DFT results

When YAlO3 (R-3c) is calculated with rSCAN (remark: doubtful: it includes the strain energy of another functional's geometry), the heat of formation is -3.6 eV per atom. When YAlO3 (perovskite, Pnma) is measured, the formation enthalpy is -1813.4 kJ/mol (298 K).
When Cu2GeSe3 (Cc) is calculated with HSE06, the calculated largest spacing between adjacent energy levels near the Fermi level is 0.403 eV and the calculated occupied-unoccupied gap is 0.403 eV. Experimentally, Cu2GeSe3 (Cc) has a band gap of 0.81 eV (300 K, optical absorption edge).
When substitutional tellurium on the antimony site (TeSb) in In₂PSb (R3m, No. 160) (1 in every 7 substituted) is calculated with PBEsol, the mean density of states in a window of roughly ±0.4 eV centred on EF is 0.120 states/eV per atom.
When a sheet of 2H-SnS2 (P-3m1) (2 layers) is calculated with r2SCAN, the calculated min. direct gap is 1.953 eV. In the lab, bulk SnS2 (CdI2 type, P-3m1) shows a smallest direct gap of 2.88 eV (single crystal, forbidden direct transitions, optical absorption).
When a neutral scandium-site vacancy (VSc) in In₂ScAlO₆ (P-6m2, No. 187) (periodic cell with 40 atoms) is calculated with r2SCAN+D3(BJ)-ATM, the total spin moment per cell is 3 μB and the largest on-site spin moment is 0.676 μB.
We ran MACE-MPA-0 (machine-learned potential) on ZrV₂Si₆ (C222, No. 21) and found that its Hill shear modulus is 118.0 GPa, its aggregate Young's modulus Y (VRH) is 287.4 GPa, its highest zone-center phonon frequency of the computed cell is 400.1 1/cm, its isotropic Poisson ratio (VRH) is 0.218, its longitudinal sound velocity vl (polycrystalline) is 8.253 km/s and its transverse sound velocity vt of the polycrystalline aggregate is 4.957 km/s.
We ran SevenNet-0 (machine-learned potential) on a (110)-oriented surface of Li₂ClF (P4/mmm, No. 123) (d_slab = 16.5 Å) and found that its surface energy is -0.3 J/m^2.
When W₂MoSi₆ (C222, No. 21) is calculated with r2SCAN, the atomic volume is 13 A^3/atom.
We ran PBE on a (010)-oriented surface of SnGeSTe (Cm, No. 8) (d_slab = 6.3 Å) and found that its valence band maximum below the vacuum level is 4.7 eV.
When a (010)-oriented surface of Bi₂Sb₂Se₃Te₃ (Cm, No. 8) (d_slab = 6.3 Å) is calculated with PBE, the surface energy is 0.4 J/m^2.
When a (100)-oriented surface of NiAl (C2/m, No. 12) (d_slab = 5.3 Å) is calculated with r2SCAN, the surface energy is 2.1 J/m^2.
When a neutral carbon-site vacancy (VC) in Si₄C₃Ge (P-43m, No. 215) (vs. pure elements, 64 atoms/cell) is calculated with PBE+D3 (remark: doubtful: it includes the strain energy of another functional's geometry), the defect formation energy is -0.3 eV.